| crystal | symmetry | system | observed | theory | remark | result |
|---|---|---|---|---|---|---|
| α-Sr2VO4 | I4/mmm, tetragonal | - | - | r2SCAN, with faces that a learned potential relaxed and DFT didn't | - | E_f (5 nm NP, from slabs relaxed by MLIP, not DFT) -2.929 eV per atom |
| KBi2CuS4 | Cmc21, orthorhombic | - | - | HSE06 with spin-orbit coupling | - | calculated energy gap 0.66 eV |
| monoclinic hafnium oxide | P21/c, monoclinic | - | formation enthalpy -3.955 eV/atom (298 K, Barin thermochemical tables) | DFT (LDA) | - | formation energy per atom -3.87 eV per atom |
| inverse spinel Zn2SnO4 | Imma | interstitial H | - | the study of a defect (r2SCAN, against HSE06's band edges) | - | energy of formation of the defect with the Fermi energy at the gap centre, in the growth limit that favours it 0.03 eV |
| Cu4Mo5O17 | P-1, triclinic | P-for-Mo substitution (P_Mo) | - | the study of a defect (r2SCAN, against HSE06's band edges, with one trapped carrier's self-interaction removed) | - | energy of formation of the defect with the Fermi energy at the gap centre, in the growth limit that favours it 1.29 eV |
| Er5Pd2Te | I4/mcm, tetragonal | - | - | DFT-r2SCAN | 4f moments left out | net magnetization 0.00 μB per atom |
| K8Li8Pb7TaF48 | C2, monoclinic | - | - | PBE0 | - | formation energy per atom -2.61 eV per atom |
| Cu16Hg7ReSi8Te24S8 | Cm | - | - | DFT-r2SCAN | - | mean atomic volume 25.5 Å3/atom |
| Co15Sn(CO3)16 | R-3, rhombohedral | - | - | r2SCAN+U | - | rigidity modulus 55 GPa; E-modulus 145 GPa |
| Ca2V2O7 (calcium pyrovanadate) | P-1, triclinic | neutral O vacancy (Vac_O) | - | DFT-r2SCAN | - | ΔM_tot per vacancy 2 Bohr magnetons |
| Ta3GaC2 | P63/mmc | - | - | DFT-r2SCAN | - | formation energy per atom -0.64 eV per atom |
| DyCr4Al8 | I4/mmm, tetragonal | - | - | r2SCAN+rVV10 | - | rigidity modulus 88 GPa; E-modulus 205 GPa |